First-principles data

## α-trisilicon tetranitride (space group P31c), under biaxial strain of -1% in the (0001) plane
GFN1-xTB (tight binding) results
volume: 11 Å³ per atom
observed: unstrained Si3N4 (P31c): volume 10.49 Å³/atom (diffraction)

## B2 MgY
r2SCAN results
volume: 28 Å³ per atom
observed: volume 27.20 Å³/atom (diffraction)